First-principles data

C14H10Al2Cl4O4 (space group P-1) by r²SCAN+D4 → volume 13.1 Å3/atom; vs expt.: volume 13.42 Å³/atom (100 K, diffraction)